DFT results

r2SCAN meta-GGA run on Cs2HgF4 (I4/mmm), Rb substituting for Cs, 25% Rb finished: theoretical largest gap near EF = 2.477 eV, theoretical electronic gap between occupied and empty levels = 2.477 eV
PET-OMat-S (machine-learned potential) run on Co1 Ni4 Pd3 Pt1 (Fmm2, No. 42) finished: ΔHf = 0.0 eV atom⁻¹
DFT (PBEsol) run on NbNi2Al3 (P4/mmm), (110) surface, 4.0 Å film finished: vacuum work function = 4.5 eV
DFT-LDA run on Al2PAs (P-6m2), (11-20) surface, 5.5 Å film (remark: doubtful: it includes the strain energy of another functional's geometry) finished: surface energy γ = 0.7 J/m²
HSE12 run on Au1 Fe1 Sb4 (P21/c, No. 14) finished: theoretical bandgap = 0.0 eV
HSE06 hybrid DFT run on C3 Mo2 Ti2 (R-3m, No. 166), V(C)[0] defect (next to 3 Mo and 3 Ti), 28-atom host supercell, chemical potentials taken from the elemental phases (remark: doubtful: it includes the strain energy of another functional's geometry) finished: formation energy = 2.1 eV
vdW-DF-C09 run on Sc5Fe (C2/m), (110) surface, 12.2 Å film (remark: doubtful: it includes the strain energy of another functional's geometry) finished: surface energy γ = 1.8 J/m²
HSE06 hybrid DFT run on Au3 Mg8 Sn2 (Cmmm, No. 65) finished: density of electronic states g(E) within roughly 0.4 eV on either side of the Fermi level = 0.250 states/eV per atom
HSE06 hybrid DFT run on Ba2 In1 Te4 (P21/m, No. 11), V(In)[0] defect, 28-atom supercell (remark: doubtful: the cells may differ in a second way, such as a distortion that only some of them made, so their differences needn't come from the stated change) finished: density of electronic states g(E) within roughly 0.4 eV on either side of the Fermi level = 0.418 states/eV per atom
HSE06 hybrid DFT run on Ge1 In4 S3 (Pmmn, No. 59), Au(Ge) defect, sublattice concentration 1/4 finished: density of electronic states g(E) within roughly 0.4 eV on either side of the Fermi level = 0.160 states/eV per atom
r2SCAN meta-GGA run on Al1 As1 In6 P6 (P1, No. 1), S(P) defect (site 4 of 6), sublattice concentration 1/12 finished: cell parameter a = 4.176 Å, lattice parameter b = 7.202 Å, c-axis lattice parameter = 12.45 Å, mean dopant-site bond length (CN = 4) = 2.582 Å, relative change in volume per atom = 0.920 %
HSE06 hybrid DFT run on (010)-oriented Cd1 Mg1 S1 Se1 surface (Pmc21, No. 26), 21.5 Å slab finished: theoretical bandgap = 2.7 eV
HSE12s run on (100)-oriented Ag3 Mn1 S4 surface (I-42m, No. 121), 8.4 Å slab finished: theoretical bandgap = 0.0 eV
r2SCAN meta-GGA run on ordered Ta0.5Nb0.5Pd2 (Cmmm, No. 65) finished: atomic volume = 16 Å³ per atom
r²SCAN+D3(BJ)-ATM run on Br3 Y1 (R-3, No. 148) finished: hole effective mass mh* harmonically averaged over directions = 1.203 m₀
HSE06 hybrid DFT run on (110)-oriented Al1 Ru4 Ta2 Ti1 surface (P4/mmm, No. 123), 6.6 Å slab finished: density of electronic states g(E) within roughly 0.2 eV on either side of the Fermi level = 0.486 states/eV per atom
DFT-LDA run on In1 Mg2 Ni3 (P63/mmc, No. 194), Mg(In)[0] defect, 36-atom host supercell, chemical potentials taken from the elemental phases (remark: doubtful: it includes the strain energy of another functional's geometry) finished: formation energy = 0.6 eV
r²SCAN+rVV10 run on Ga3 Ni1 Rh2 (P4/mmm, No. 123), Zn(Ga) defect (14-fold site), sublattice concentration 1/12 finished: density of electronic states g(E) within roughly 0.4 eV on either side of the Fermi level = 0.392 states/eV per atom
r2SCAN meta-GGA run on (11-20)-oriented Cu1 K1 Te1 surface (P-6m2, No. 187), 19.7 Å slab finished: surface energy γ = 0.4 J/m²
HSE06 hybrid DFT run on Hf3V2Se10 (P-1) finished: largest local spin magnetic moment μ_spin = 1.779 μ_B
r²SCAN+rVV10 run on Al2 As3 In1 (Cc, No. 9), Ti(Al) defect (site 1 of 2), sublattice concentration 1/12 (remark: doubtful: it includes the strain energy of another functional's geometry) finished: substitution energy E_sub = 0.7 eV
r2SCAN meta-GGA run on tetragonal KN3 finished: atomic volume = 16 Å³ per atom; vs experiment: volume 16.62 Å³/atom (diffraction)
DFT (PBEsol) run on LaRuGe3 (I4mm), (100) surface, 8.8 Å film finished: vacuum work function = 4.1 eV
PET-OMat-S (machine-learned potential) run on perovskite KTaO3, Pt(Ta) defect, sublattice concentration 1/7 finished: substitution energy E_sub = 9.7 eV
BEEF-vdW run on N5 Nb7 Ta1 (Amm2, No. 38) finished: density of electronic states g(E) within roughly 0.4 eV on either side of the Fermi level = 0.541 states/eV per atom
r2SCAN meta-GGA run on (100)-oriented Nb1 Rh5 surface (Cmmm, No. 65), 3.8 Å slab finished: density of electronic states g(E) within roughly 0.2 eV on either side of the Fermi level = 1.726 states/eV per atom
DFT-LDA run on NbRh3 (Pm-3m) (remark: doubtful: it includes the strain energy of another functional's geometry) finished: ΔHf = -0.5 eV atom⁻¹
r²SCAN-L run on ordered PtS0.75Se1.25 (Pm, No. 6), isolated sheet, 2L (remark: doubtful) finished: electron affinity (EA) = 4.5 eV
r²SCAN+rVV10 run on Br5 Cs2 Tl3 (C2/m, No. 12), In(Tl) defect (6-fold site), sublattice concentration 1/9 finished: substitution energy E_sub = 0.5 eV
HSEsol run on (010)-oriented Cu4 Y3 Zn2 surface (C2/m, No. 12), 8.5 Å slab finished: vacuum work function = 3.5 eV
HSE12s run on P4 Ru6 Sc1 (P-6m2, No. 187), V(P)[0] defect (6-fold site), 33-atom supercell finished: density of electronic states g(E) within roughly 0.4 eV on either side of the Fermi level = 0.351 states/eV per atom
BEEF-vdW run on (10-11)-oriented Cr6 Ge6 Sc1 surface (P6/mmm, No. 191), 11.5 Å slab finished: theoretical bandgap = 0.0 eV